ordered Hf$_{0.5}$Zr$_{0.5}$O$_2$ (P-4m2) by RPBE -> volume 11.8 A^3/atom
zinc-blende CdTe (F-43m) by TPSS -> volume 36.1 A^3/atom [measured: volume = 34.01 Å³/atom (diffraction)]